Calculated properties

We ran r²SCAN on TlGa3Al2As6 in P3m1, No. 156 and found that its ΔHf is -0.39 eV per atom.

When CuGePTe in R3m, No. 160 is calculated with GGA-PBEsol, the ΔHf is 0.00 eV per atom.

When Co4Al5Si3 in P-43m, No. 215 is calculated with r²SCAN, the ΔHf is -0.32 eV per atom.

When Ca3Sr3As4P2 in P-62m, No. 189 is calculated with LDA (remark: doubtful: it includes the strain energy of another functional's geometry), the ΔHf is -1.19 eV per atom.

We ran r2SCAN+rVV10 on lanthanum cobaltite (LaCoO3) in R-3c, No. 167 and found that its ΔHf is -2.63 eV per atom. When it is measured, the formation enthalpy is -1232 kJ/mol (powder, 298.15 K, acid solution calorimetry).

We ran RPA@r2SCAN on LaSc2NO2 in P-3m1 and found that its ΔHf is -2.76 eV per atom.

When Mo3S5Te in P3m1, No. 156 is calculated with rev-vdW-DF2 (remark: doubtful: it includes the strain energy of another functional's geometry), the ΔHf is -0.65 eV per atom.

We ran GGA-PBEsol on SrMgRh2N2 in P4/mmm, No. 123 and found that its ΔHf is -0.30 eV per atom.